O3PdSr2 (Immm), +3.6% equibiaxial strain in (001) / DFT-PBE / mean atomic volume 16 A^3/atom [experimental value: unstrained O3PdSr2 (Immm): volume = 15.05 Å³/atom (diffraction)]